DFT results

* tetragonal bismuth tetroxide (P42/mnm), uniaxially strained by +1.2% along [001]: DFT (PBEsol) atomic volume 15.4 Å^3/atom [experiment: unstrained BiO2 (P21/m): volume 23.80 Å³/atom (298 K, diffraction)]
* trigonal B2AlP2As (P3m1), uniaxially strained by +2.4% along [0001]: DFT (PBE) atomic volume 15.6 Å^3/atom
* tetragonal K2TaVO6 (P4/mmm): MACE-MPA-0 (machine-learned potential) atomic volume 12.4 Å^3/atom
* Li2MnV2O7 (Cmcm): PBE+U atomic volume 10.2 Å^3/atom
* tetragonal ordered CaTe0.5Se0.5 (P4mm), P4mm ordered phase, 50% dissimilar pairs: MACE-MPA-0 (machine-learned potential) atomic volume 29.8 Å^3/atom
* trigonal Al2NP (P3m1), uniaxially strained by -1.2% along [1-100]: PET-OMAD-S (machine-learned potential) atomic volume 14.9 Å^3/atom
* monoclinic SnGe3Si2N8 (Pm), (010) plane strained biaxially by +0.5%: DFT (PBE) atomic volume 12.7 Å^3/atom
* rhombohedral Li2TaSbO6 (R-3): DFT (r2SCAN) atomic volume 10.5 Å^3/atom